cubic Ir3Ru (Pm-3m, cubic) / HSE12s / average DOS within approximately ±0.2 eV of the Fermi level 0.595 states/eV per atom
Al3P2As (Imm2), +1% biaxial strain in the (100) plane / PBEsol / cell parameter a 3.891 Å / b 11.86 Å / cell parameter along the c axis 5.590 Å / mass density 2.803 g/cm^3 / nearest-neighbor distance averaged over all atoms 2.394 Å / shortest P nearest-neighbour distance 2.383 Å
monoclinic In2Al2N3Sb (Cm, monoclinic) / r2SCAN (remark: without LO-TO splitting) / maximum zone-center phonon frequency (no LO-TO splitting) 812 cm^-1
tetragonal ordered In0.2Ga0.8N (I-4m2, tetragonal) / GW (G0W0@r2SCAN) / calculated bandgap energy 2.10 eV; vs experiment: In0.2Ga0.8N (alloy, P63mc): band gap = 2.4 eV (film, 298 K, n-type, corrected for Fermi energy using interpolated electron mass, resonant Raman scattering)
cubic HfGe (Fm-3m, cubic) / HSE06 (remark: doubtful: it includes the strain energy of another functional's geometry) / formation energy from the elements -0.68 eV per atom
trigonal VWS3Se (P3m1, trigonal) / LDA / formation energy from the elements -0.95 eV per atom
monoclinic K2SrCd2S4 (C2/m, monoclinic) / PBEsol / formation energy from the elements -1.18 eV per atom
tetragonal Hf2Ir (I4/mmm, tetragonal) / PBEsol / atomic volume 18.2 Å³ per atom
rhombohedral GaN (R3m, rhombohedral), at p = 5 GPa / GFN1-xTB (tight binding) / atomic volume 12.3 Å³ per atom; vs experiment: GaN (P63mc) at ambient pressure: volume = 11.52 Å³/atom (diffraction)
NbWAlCu (Pmm2) / HSE06 / calculated bandgap energy 0.00 eV
tetragonal Ti2HfNi (P4/mmm, tetragonal) / PBEsol / average DOS within approximately ±0.2 eV of the Fermi level 0.964 states/eV per atom / avg. Fermi velocity v_F 2.684 10⁵ m/s / G_VRH 61.05 GPa / E_Hill 159.3 GPa / second-order elastic constant C11 230.4 GPa / second-order elastic constant C12 83.86 GPa
rhombohedral CaAl4As4Se (R3m, rhombohedral) / r2SCAN+D3(BJ) (remark: doubtful) / effective mass of electrons 0.45 m0